Computed values

[r2SCAN] orthorhombic MgHfNi2P2 in Pmn21: magnetic moment per atom = 0.0 μB/atom
[r2SCAN+rVV10] monoclinic Pb2Hg3CrO8 in P21/c: formation energy from the elements = -1.2 eV per atom
[r2SCAN+U] trigonal MgNiO(OH)F in P3m1: calculated density = 3.87 g cm⁻³
[r2SCAN+rVV10] Pb2SI2 in P-4m2: formation energy from the elements = -0.6 eV per atom
[r2SCAN+rVV10] tetragonal TlF (thallium fluoride) in P4/nmm: calculated density = 9.12 g cm⁻³, formation energy ΔE_cp relative to the most competing phases = -237 meV per atom, atomization energy per atom = 3.51 eV per atom; vs lab value: TlF (Pbcm): density = 8.23 g/cm³ (277 K), cohesive energy = 582 kJ/mol (heats of formation)
[r2SCAN] orthorhombic W2FeCoSi2 in Ama2: formation energy from the elements = -0.3 eV per atom
[PBE] MnSe in R32: V/N = 20 Å³ per atom; vs lab value: MnSe (P63mc): volume = 24.70 Å³/atom (diffraction)
[r2SCAN] tetragonal KCdP in P4/nmm: calculated density = 3.91 g cm⁻³, formation energy ΔE_cp relative to the most competing phases = -92 meV per atom, atomization energy per atom = 2.25 eV per atom
[r2SCAN+U] triclinic K2Fe(SO4)F2 in P-1 (remark: the magnetic order is undecided): magnetic moment per atom = 0.4 μB/atom
[r2SCAN] orthorhombic IrZn2In in Cmcm: B_0 = 72 GPa
[r2SCAN] Heusler Rh2MnGe in Fm-3m: maximum local moment m_max = 3.87 μ_B, saturation magnetization = 1.06 T, spin polarization ratio at the Fermi energy (absolute value) = 83 %, energy by which FM order is favored over the best competing order = 19.6 meV per magnetic atom; vs lab value: saturation moment per atom = 1.07 μB (L2_1)
[r2SCAN] AlP in Pbca: magnetic moment per atom = 0.0 μB/atom
[r2SCAN+U] rhombohedral NiO (nickel oxide) in R3m: magnetic moment per atom = 0.0 μB/atom
[PBE] orthorhombic Fe2N (diiron nitride) in Pnnm: magnetic moment per atom = 0.0 μB/atom; vs lab value: Fe2N (ζ, Pbcn): saturation moment per atom = 0.033 μB (0 K)
[rev-vdW-DF2] orthorhombic ScBC in Cmcm: calculated density = 3.53 g cm⁻³, formation energy ΔE_cp relative to the most competing phases = 102 meV per atom, electronic density of states at the Fermi level N(E_F) = 0.18 per eV per atom
[r2SCAN+rVV10] monoclinic LiScCrF6 in P2/c: V/N = 11 Å³ per atom